SevenNet-0+D3(BJ) (machine-learned potential) predicts that monoclinic In2Ga2S3Se (Cm) has a Hill shear modulus of 13.63 GPa, a polycrystalline Young's modulus (Hill) of 35.86 GPa and a Voigt-Reuss-Hill Poisson ratio ν_VRH of 0.315. BEEF-vdW gives cubic KRbSe (F-43m) a Hill shear modulus of 6.99 GPa, a polycrystalline Young's modulus (Hill) of 18.02 GPa, a C11 of 25.78 GPa, a C12 of 8.37 GPa and a C44 of 6.04 GPa. PET-MAD-S 1.6 (machine-learned potential) predicts that tetragonal SrLaPd2 (P4/mmm) has a Hill shear modulus of 17.93 GPa, a polycrystalline Young's modulus (Hill) of 48.21 GPa, a C11 of 88.61 GPa, a C12 of 37.35 GPa, a C13 of 28.63 GPa and a C33 of 97.77 GPa. PBEsol gives Lu3InO4F4 (P1) a Hill shear modulus of 52.81 GPa, a polycrystalline Young's modulus (Hill) of 140.0 GPa, a max. Γ phonon freq. (computed cell) of 616.5 1/cm, a ΔE_mix vs. P21/c InOF and P21/c LuOF of 13.98 meV/atom, a Voigt-Reuss-Hill Poisson ratio ν_VRH of 0.326 and an isotropic aggregate VP of 4.979 km s⁻¹. MACE-MPA-0 (machine-learned potential) gives Ta5Ru3 (P4/mmm) (remark: doubtful: the cell is unstable against strain in DFT) a Hill shear modulus of 63.84 GPa, a polycrystalline Young's modulus (Hill) of 177.0 GPa, a C11 of 319.6 GPa, a C12 of 230.0 GPa, a C13 of 223.1 GPa and a C33 of 345.3 GPa. PET-OMat-S (machine-learned potential) gives HfTaW4C4 (P2/m) a Hill shear modulus of 102.5 GPa, a polycrystalline Young's modulus (Hill) of 275.3 GPa, a max. Γ phonon freq. (computed cell) of 678.3 1/cm, a ΔE_mix vs. R-3m HfW2C2 and R-3m TaW2C2 of -6.147 meV/atom, a Voigt-Reuss-Hill Poisson ratio ν_VRH of 0.343 and an isotropic aggregate VP of 5.279 km s⁻¹. PET-MAD-S 1.6 (machine-learned potential) gives hexagonal Ti4GaPb (P-6m2) a Hill shear modulus of 50.51 GPa, a polycrystalline Young's modulus (Hill) of 131.1 GPa, a C11 of 189.5 GPa, a C12 of 106.4 GPa, a C13 of 42.36 GPa and a C33 of 211.9 GPa. SevenNet-l3i5+D3(BJ) (machine-learned potential) predicts that triclinic ZnCdAl2I8 (P1) has a Hill shear modulus of 6.33 GPa, a polycrystalline Young's modulus (Hill) of 15.74 GPa and a Voigt-Reuss-Hill Poisson ratio ν_VRH of 0.244. PET-MAD-S 1.6 (machine-learned potential) gives monoclinic Ga2AlB3N2P4 (Cm) a Hill shear modulus of 89.41 GPa, a polycrystalline Young's modulus (Hill) of 220.7 GPa, a Voigt-Reuss-Hill Poisson ratio ν_VRH of 0.234, an isotropic aggregate VP of 8.328 km s⁻¹, a S-wave velocity of the polycrystalline material of 4.907 km s⁻¹ and a Debye temperature from elastic wave velocities of 687.3 K. PET-OMAD-S (machine-learned potential) predicts that RhAl3 (Pm-3n) has a Hill shear modulus of 80.69 GPa, a polycrystalline Young's modulus (Hill) of 201.7 GPa, a C11 of 273.9 GPa, a C12 of 64.58 GPa, a C44 of 67.74 GPa and a Voigt-Reuss-Hill Poisson ratio ν_VRH of 0.250. PET-MAD-S 1.6 (machine-learned potential) predicts that Y2LuGaN (P4/mmm) has a Hill shear modulus of 61.88 GPa, a polycrystalline Young's modulus (Hill) of 148.7 GPa, a C11 of 159.8 GPa, a C12 of 38.36 GPa, a C13 of 44.40 GPa and a C33 of 175.0 GPa. PET-OMAD-S (machine-learned potential) predicts that anatase (titanium(IV) oxide) has a Hill shear modulus of 54.34 GPa, a polycrystalline Young's modulus (Hill) of 148.9 GPa, a C11 of 359.7 GPa, a C12 of 143.6 GPa, a C13 of 148.4 GPa and a C33 of 197.3 GPa. Experiment gives TiO2 (phase not stated) a shear modulus of 113 GPa (polycrystal, 298 K). Experiment gives TiO2 (rutile, P42/mnm) a Young's modulus of 283 GPa (ceramic). PBEsol gives rhombohedral Ba2SrB2O6 (R-3m) a Hill shear modulus of 33.64 GPa, a polycrystalline Young's modulus (Hill) of 88.91 GPa, a C11 of 172.0 GPa, a C12 of 83.33 GPa and a C13 of 52.29 GPa. LDA predicts that Cd3HgSeTe3 (R3m) has a Hill shear modulus of 15.01 GPa, a polycrystalline Young's modulus (Hill) of 40.71 GPa, a C11 of 71.87 GPa, a C12 of 37.39 GPa, a C13 of 32.86 GPa and a C33 of 75.27 GPa. PBEsol predicts that tetragonal Ba2ZrGeO6 (P4/mmm) has a Hill shear modulus of 106.0 GPa, a polycrystalline Young's modulus (Hill) of 261.5 GPa, a C11 of 300.6 GPa, a C12 of 91.29 GPa and a C13 of 93.53 GPa. PET-OMAD-S (machine-learned potential) predicts that tetragonal BaMgBiF (P4/nmm) has a Hill shear modulus of 23.90 GPa, a polycrystalline Young's modulus (Hill) of 58.73 GPa, a C11 of 87.27 GPa, a C12 of 8.41 GPa, a C13 of 24.15 GPa and a C33 of 44.64 GPa. PET-OMat-S (machine-learned potential) predicts that cubic Mn2RhIn (F-43m) (remark: not the ground state) has a Hill shear modulus of 28.11 GPa, a polycrystalline Young's modulus (Hill) of 79.27 GPa, a C11 of 152.4 GPa, a C12 of 144.2 GPa, a C44 of 75.20 GPa and a Voigt-Reuss-Hill Poisson ratio ν_VRH of 0.410. MACE-MPA-0 (machine-learned potential) predicts that trigonal Mn2Hg2SeTe3 (P3m1) (remark: not the ground state) has a Hill shear modulus of 12.64 GPa, a polycrystalline Young's modulus (Hill) of 34.25 GPa, a C11 of 58.29 GPa, a C12 of 34.93 GPa, a C13 of 26.73 GPa and a C33 of 61.23 GPa. PET-OMAD-S (machine-learned potential) gives monoclinic Ag2Al2STe3 (C2) a Hill shear modulus of 17.31 GPa, a polycrystalline Young's modulus (Hill) of 46.52 GPa, a Voigt-Reuss-Hill Poisson ratio ν_VRH of 0.343, an isotropic aggregate VP of 3.736 km s⁻¹, a S-wave velocity of the polycrystalline material of 1.825 km s⁻¹ and a Debye temperature from elastic wave velocities of 202.6 K. PET-OMAD-S (machine-learned potential) gives monoclinic AlInSi2O7 (C2) a Hill shear modulus of 69.97 GPa, a polycrystalline Young's modulus (Hill) of 184.6 GPa, a max. Γ phonon freq. (computed cell) of 1074 1/cm, a Voigt-Reuss-Hill Poisson ratio ν_VRH of 0.319, an isotropic aggregate VP of 7.775 km s⁻¹ and a S-wave velocity of the polycrystalline material of 4.008 km s⁻¹. SevenNet-0 (machine-learned potential) predicts that rhombohedral Mg4LiAg2 (R-3m) has a Hill shear modulus of 12.16 GPa, a polycrystalline Young's modulus (Hill) of 32.95 GPa, a C11 of 58.03 GPa, a C12 of 33.09 GPa, a C13 of 24.88 GPa and a C33 of 60.21 GPa. PBEsol predicts that low quartz (silicon(IV) oxide) has a Hill shear modulus of 39.49 GPa, a polycrystalline Young's modulus (Hill) of 81.96 GPa, a C11 of 75.01 GPa, a C12 of 2.90 GPa and a C13 of 5.71 GPa. Experimentally, SiO2 (P3221) has a shear modulus of 29.47 GPa (quartz, single crystal, for shear mode of quartz microbalance plate, not isotropic average), a Young's modulus of 95.6 GPa (single crystal, Hill average of measured single-crystal constants), a C11 of 86.8 GPa (296 K, ultrasonic pulse-echo), a C12 of 6.99 GPa (α-quartz, single crystal, 298 K) and a C13 of 11.9 GPa (α-quartz, 298 K, constant electric field). PET-OMat-S+D3(BJ) (machine-learned potential) predicts that tetragonal RbKLi2Te2 (P4mm) has a Hill shear modulus of 12.88 GPa, a polycrystalline Young's modulus (Hill) of 32.24 GPa, a C11 of 43.60 GPa, a C12 of 8.62 GPa, a C13 of 13.89 GPa and a C33 of 34.49 GPa. PET-OMat-S (machine-learned potential) predicts that HfTiPt2W2 (Imm2) has a Hill shear modulus of 84.26 GPa, a polycrystalline Young's modulus (Hill) of 222.6 GPa, a Voigt-Reuss-Hill Poisson ratio ν_VRH of 0.321, an isotropic aggregate VP of 4.514 km s⁻¹, a S-wave velocity of the polycrystalline material of 2.319 km s⁻¹ and a Debye temperature from elastic wave velocities of 298.5 K. SevenNet-l3i5 (machine-learned potential) predicts that In4GaPSb4 (R3m) has a Hill shear modulus of 14.05 GPa, a polycrystalline Young's modulus (Hill) of 37.58 GPa, a C11 of 56.39 GPa, a C12 of 30.21 GPa, a C13 of 26.20 GPa and a C33 of 69.53 GPa. PET-OMat-S+D3(BJ) (machine-learned potential) predicts that rhombohedral KLi2Sb (R3m) has a Hill shear modulus of 10.25 GPa, a polycrystalline Young's modulus (Hill) of 25.98 GPa, a C11 of 60.22 GPa, a C12 of 9.76 GPa, a C13 of 0.60 GPa and a C33 of 34.05 GPa. r2SCAN gives rhombohedral NaFeS3 (R-3) a Hill shear modulus of 11.71 GPa, a polycrystalline Young's modulus (Hill) of 32.25 GPa, a C11 of 91.22 GPa, a C12 of 67.69 GPa, a C13 of 21.45 GPa and a C33 of 43.80 GPa. SevenNet-l3i5 (machine-learned potential) predicts that trigonal Pt3Pd2 (P-3m1) has a Hill shear modulus of 54.73 GPa, a polycrystalline Young's modulus (Hill) of 150.3 GPa, a C11 of 296.4 GPa, a C12 of 173.1 GPa, a C13 of 145.6 GPa and a C33 of 264.2 GPa. PET-OMat-S (machine-learned potential) gives tetragonal Ag4IClBr2 (I-4) a Hill shear modulus of 4.68 GPa, a polycrystalline Young's modulus (Hill) of 13.29 GPa, a C11 of 31.12 GPa, a C12 of 26.37 GPa, a C13 of 26.26 GPa and a C33 of 30.27 GPa. SevenNet-l3i5+D3(BJ) (machine-learned potential) predicts that rhombohedral ZnHgGe2O6 (R3) has a Hill shear modulus of 83.53 GPa, a polycrystalline Young's modulus (Hill) of 217.8 GPa, a C11 of 341.8 GPa, a C12 of 154.1 GPa, a C13 of 105.7 GPa and a C33 of 270.9 GPa. PET-OMAD-S (machine-learned potential) predicts that CdZn4Te5 (R3m) has a Hill shear modulus of 20.75 GPa, a polycrystalline Young's modulus (Hill) of 54.14 GPa, a C11 of 74.34 GPa, a C12 of 34.78 GPa, a C13 of 27.01 GPa and a C33 of 89.49 GPa. PET-OMAD-S (machine-learned potential) gives orthorhombic Ti3ZnAl2 (Cmmm) a Hill shear modulus of 50.85 GPa, a polycrystalline Young's modulus (Hill) of 131.9 GPa, a Voigt-Reuss-Hill Poisson ratio ν_VRH of 0.297, an isotropic aggregate VP of 6.108 km s⁻¹, a S-wave velocity of the polycrystalline material of 3.285 km s⁻¹ and a Debye temperature from elastic wave velocities of 438.5 K.